Calculated properties

| compound | symmetry | case | experimental value | functional | result |
|---|---|---|---|---|---|
| monoclinic magnesium lanthanum hafnium oxide (MgLa2HfO6) | P21/c | - | - | SCAN+rVV10 | calculated widest band gap in the vicinity of the Fermi level 5.060 eV; calculated occupied-unoccupied gap 5.060 eV |
| monoclinic In2GaBP4 | Pm | neutral interstitial Li (Li_i), 32-atom cell | - | HSE06 | calculated widest band gap in the vicinity of the Fermi level 0.264 eV; calculated occupied-unoccupied gap 0.264 eV; largest on-site spin moment 0.265 Bohr magnetons |
| rhombohedral cesium indium bismuth iodide (Cs2InBiI6) | R-3 | Sb substitutional on Bi (Sb_Bi), 1 in 4 | - | mBEEF | calculated widest band gap in the vicinity of the Fermi level 0.900 eV; calculated occupied-unoccupied gap 0.900 eV |
| K6Pt3Ge2C16N18 | C2/m | middle pair | - | DSH | calculated widest band gap in the vicinity of the Fermi level 6.080 eV; calculated occupied-unoccupied gap 6.080 eV |
| Cd5ZnSTe5 | Pmm2 | neutral S interstitial, 24-atom cell | - | DD-PBE0+SOC | calculated widest band gap in the vicinity of the Fermi level 1.056 eV; calculated occupied-unoccupied gap 1.056 eV |
| delafossite ScCuO2 | R-3m | Cd substituting for Sc, 1 in 13 | undoped ScCuO2 (3-layer polytype, R-3m): optical gap = 3.88 eV (powder, UV-vis absorption spectra) | r2SCAN+rVV10 | calculated widest band gap in the vicinity of the Fermi level 2.584 eV; calculated occupied-unoccupied gap 0.000 eV |
| monoclinic Ba2WO3F4 | Cc | Se substitutional on O (Se_O) (site 3 of 3), 1 in 12 | - | GGA-PBEsol | calculated widest band gap in the vicinity of the Fermi level 2.308 eV; calculated occupied-unoccupied gap 2.308 eV |
| tetragonal Cd7Se5Te2 | I-4m2 | - | - | HISS | calculated widest band gap in the vicinity of the Fermi level 1.607 eV; calculated occupied-unoccupied gap 1.607 eV |
| monoclinic indium gallium aluminum phosphide (In3GaAl2P6) | Cm | - | - | HSE06 | calculated widest band gap in the vicinity of the Fermi level 2.123 eV; calculated occupied-unoccupied gap 2.123 eV |
| monoclinic ordered Sc0.875Al0.125N | P2/m | - | - | HSEsol | calculated widest band gap in the vicinity of the Fermi level 1.014 eV; calculated occupied-unoccupied gap 1.014 eV |
| trigonal cadmium mercury zinc sulfide (Cd2Hg3ZnS6) | P3m1 | Cl substitutional on S (Cl_S) (site 5 of 6), 1 in 24 | - | HSE06 | calculated widest band gap in the vicinity of the Fermi level 0.958 eV; calculated occupied-unoccupied gap 0.000 eV |
| trigonal ordered Ga0.25Al0.75Sb | P3m1 | - | - | HSE06 | calculated widest band gap in the vicinity of the Fermi level 1.140 eV; calculated occupied-unoccupied gap 1.140 eV |
| Li4TeO5 | P-1 | N substituting for O (site 5 of 5), 1 in 20 | - | HSE06 | calculated widest band gap in the vicinity of the Fermi level 2.886 eV; calculated occupied-unoccupied gap 2.886 eV; total spin moment per cell 1 Bohr magnetons; largest on-site spin moment 0.694 Bohr magnetons |
| trigonal Hf2Zr2SSe7 | P3m1 | Te substitutional on Se (Te_Se) (site 2 of 7), 1 in 28 | - | PBE0-1/3+SOC | calculated widest band gap in the vicinity of the Fermi level 1.920 eV; calculated occupied-unoccupied gap 1.920 eV |
| Mg2ScSbO6 | R3 | neutral Sb-on-Mg antisite (site 2 of 2), 40-atom cell | - | GGA-PBEsol | calculated widest band gap in the vicinity of the Fermi level 2.063 eV; calculated occupied-unoccupied gap 0.000 eV |
| orthorhombic indium gallium aluminum phosphide (InGa5AlP7) | Imm2 | - | - | r²SCAN | calculated widest band gap in the vicinity of the Fermi level 1.688 eV; calculated occupied-unoccupied gap 1.688 eV |